Simulation summary

- ScAuCd [#189]: r2SCAN volume 20.1 Å³ per atom
- CoNiPd2 [#139]: r2SCAN calculated band gap 0.00 eV
- Li4Co5O10 [C2/m]: r2SCAN volume 8.4 Å³ per atom
- LiMgSi3N5 [#4]: PBE net magnetic moment 0.00 μB per atom
- HgFeO2 [#14]: r2SCAN+U density 7.56 g/cm³, energy above competing phases 56 meV/atom
- CoMoO(PO4) [#74]: r2SCAN+U formation energy -2.07 eV per atom
- Mg2ZnP2 [#156]: r2SCAN electronic permittivity by r2SCAN 9.28
- Cs2RbI3 [P4/mmm]: HSEsol volume 44.6 Å³ per atom
- Ca2HfSe4 [#122]: r2SCAN net magnetic moment 0.00 μB per atom
- K3TiS4 [#25]: DD-r2SCANH excess of the least direct gap over the band gap by DD-r2SCANH 0.00 eV
- GdBO3 [#19]: PBE net magnetic moment 0.00 μB per atom [measured: GdBO3 (C2/c): saturation moment per atom = 1.32 μB (powder, 2 K, magnetisation saturated in 9 T)]
- Ta2O5 [#141]: r2SCAN electronic permittivity by r2SCAN 4.87 [measured: Ta2O5 (phase not stated): electronic permittivity = 4.84 (refractive index squared)]